PdCl2 in R-3m by vdW-DF-cx => heat of formation -0.47 eV/atom; vs expt.: PdCl2 (phase not stated): formation enthalpy -171.5 kJ/mol (298 K)
Bi2O2Te in I4/mmm by PBEsol => mean density of states in a window of roughly ±0.4 eV centred on E<sub>F</sub> 0.068 states/eV per atom
cadmium dichloride (CdCl<sub>2</sub>), atomically thin sheet by HSE06 => electron affinity 3.79 eV
GaS, sheet by r²SCAN+D3(BJ) => electron affinity 3.73 eV
diindium trisulfide (In<sub>2</sub>S<sub>3</sub>), atomically thin sheet, two layers, parallel, S over a deeper S by PBE+D3(BJ) => bilayer E<sub>bind</sub> per unit area 0.340 J m-2
CdZnSeS in P3m1 by r2SCAN => theoretical band gap 1.19 eV; vs expt.: Cd0.5Zn0.5S0.5Se0.5 (wurtzite, P63mc): band gap 2.43 eV (film, 300 K, optical transmission)
Ta4Si3Ge in Pmmm by PBE => cell volume per atom 16.1 Å^3/atom
cobalt(IV) oxide (CoO<sub>2</sub>), atomically thin sheet, two layers, parallel, O over O by LDA => net spin moment 0.27 μB per atom
cubic elemental rhodium (Rh) in Fm-3m, No. 225 by r²SCAN+rVV10 => mean density of states in a window of roughly ±0.4 eV centred on E<sub>F</sub> 1.298 states/eV per atom, ħω_p (directional average) 10.33 eV, directionally averaged resistivity–mean free path product 3.235 10⁻¹⁶ Ω m²; vs expt.: plasma energy 5.19 eV (from infrared Drude fit, optical); Rh (Fm-3m): product of resistivity and mean free path 4.5 10⁻¹⁶ Ω m² (film, by Fuchs' model, Fuchs-Sondheimer fit of resistivity against thickness)
trigonal ZnCdSeTe in P3m1, No. 156, 1 + 1 superlattice by PBEsol => ρ 5.723 g cm⁻³, mean distance to the closest neighbouring atom 2.536 Å, unit-cell edge length a 4.282 Å, length of lattice vector c 7.024 Å, mean bond length at the Cd site for 4-fold coordination 2.673 Å, mean bond length at the Zn site for 4-fold coordination 2.579 Å
SnSe2, sheet, two layers, turned 180°, Se over Se by PBE+D3 => electron affinity 5.11 eV
indium(II) sulfide (InS), atomically thin sheet, two layers, turned 180°, S over S by PBE+D3(BJ) => electron affinity 4.64 eV